First-principles data

In the lab, unstrained SiSe2 (bulk chain structure of edge-sharing tetrahedra, Ibam) shows a highest zone-centre phonon of 515 cm⁻¹ (Raman). We ran rev-vdW-DF2 on orthorhombic SiSe2 (space group Ibam) (-0.75% biaxial strain in the (001) plane) (remark: without LO-TO splitting) and found that its highest Γ-point phonon frequency is 483 cm-1.

We ran GGA-PBEsol on Mg4ZrSnO8 (magnesium zirconium tin oxide) (space group #10) (remark: without LO-TO splitting) and found that its highest Γ-point phonon frequency is 702 cm-1.

We ran r²SCAN on Si3C5 (space group #215) (remark: without LO-TO splitting) and found that its highest Γ-point phonon frequency is 916 cm-1.

We ran GGA-PBE on InGaNAs (space group Pmm2) (remark: without LO-TO splitting) and found that its highest Γ-point phonon frequency is 427 cm-1.

Experimentally, CdS (F-43m) has a highest zone-centre phonon of 246 cm⁻¹ (film, 4.1 nm, 100 K, in situ resonant Raman). We ran r²SCAN on rock-salt CdS (space group Fm-3m) (+4.5% biaxial strain in the (001) plane, other dimensions held) (remark: without LO-TO splitting) and found that its highest Γ-point phonon frequency is 145 cm-1.

We ran GGA-PBE on δ-VN (remark: without LO-TO splitting) and found that its highest Γ-point phonon frequency is 368 cm-1.

When KLiTe (potassium lithium telluride) (space group #129) (biaxially strained by +3% in the (001) plane) is calculated with GGA-PBEsol (remark: without LO-TO splitting), the highest Γ-point phonon frequency is 321 cm-1.

When Zr3GeO8 (space group #25) is calculated with MACE-MPA-0 (machine-learned potential) (remark: without LO-TO splitting), the highest Γ-point phonon frequency is 773 cm-1.

We ran MACE-MPA-0 (machine-learned potential) on gaspéite (NiCO3) (remark: without LO-TO splitting) and found that its highest Γ-point phonon frequency is 1341 cm-1.

We ran DFT-LDA on ordered Ta0.5Nb0.5C (space group #187) (biaxially strained by -0.8% in the (0001) plane) (remark: without LO-TO splitting) and found that its highest Γ-point phonon frequency is 715 cm-1.

When an isolated sheet of TaS2 (tantalum sulfide) is calculated with GGA-PBE (remark: without LO-TO splitting), the highest Γ-point phonon frequency is 385 cm-1.

In the lab, unstrained TiO2 (rutile, P42/mnm) shows a highest zone-centre phonon of 24.78 THz (B2g mode, Raman scattering). When rutile TiO2 (space group P42/mnm) (+0.5% biaxial strain in the (001) plane) is calculated with MACE-MPA-0 (machine-learned potential) (remark: without LO-TO splitting), the highest Γ-point phonon frequency is 751 cm-1.

In experiments on Si (diamond cubic, Fd-3m), the highest zone-centre phonon is 520 cm⁻¹ (single crystal, micro-Raman). We ran SCC-DFTB (tight binding) on Si-XII (remark: without LO-TO splitting) and found that its highest Γ-point phonon frequency is 484 cm-1.

When TiNi2Sb (space group P63/mmc) is calculated with SevenNet-0 (machine-learned potential) (remark: without LO-TO splitting), the highest Γ-point phonon frequency is 188 cm-1.

We ran PBE+D3 on Al3P2As (space group #156) (remark: without LO-TO splitting) and found that its highest Γ-point phonon frequency is 438 cm-1.

When Sn2GeSe6 (space group #162) (biaxially strained by +2.4% in the (0001) plane) is calculated with DFT-LDA (remark: without LO-TO splitting), the highest Γ-point phonon frequency is 242 cm-1.

When α-SnO (space group P4/nmm) (-3% biaxial strain in the (001) plane) is calculated with DFT-LDA (remark: without LO-TO splitting), the highest Γ-point phonon frequency is 523 cm-1.

When WC-type NbN is calculated with GGA-PBE (remark: without LO-TO splitting), the highest Γ-point phonon frequency is 521 cm-1.

When HfZrS3Se (space group #156) ((0001)-plane biaxial strain: +3.6%, cell clamped out of plane) is calculated with PBE+D3(BJ) (remark: without LO-TO splitting), the highest Γ-point phonon frequency is 305 cm-1.

We ran SevenNet-0 (machine-learned potential) on SnTiO2S (space group P4/mmm) (remark: without LO-TO splitting) and found that its highest Γ-point phonon frequency is 351 cm-1.

Experiment gives Si0.5Ge0.5 (diamond-type random alloy, Fd-3m) a highest zone-centre phonon of 490 cm⁻¹ (film, 300 K, Raman scattering). When ordered Si0.5Ge0.5 (space group #8) (biaxially strained by -1.6% in the (010) plane) is calculated with MACE-MPA-0 (machine-learned potential) (remark: without LO-TO splitting), the highest Γ-point phonon frequency is 417 cm-1.

When PtCoSi (space group F-43m) is calculated with r²SCAN (remark: without LO-TO splitting), the highest Γ-point phonon frequency is 388 cm-1.

We ran PET-MAD-S 1.6 (machine-learned potential) on NiAs-type SnCu (space group P63/mmc) (remark: without LO-TO splitting) and found that its highest Γ-point phonon frequency is 224 cm-1.

When Cs2PdAgF6 (cesium palladium silver fluoride) (space group #225) is calculated with PET-MAD-S 1.6 (machine-learned potential) (remark: without LO-TO splitting), the highest Γ-point phonon frequency is 424 cm-1.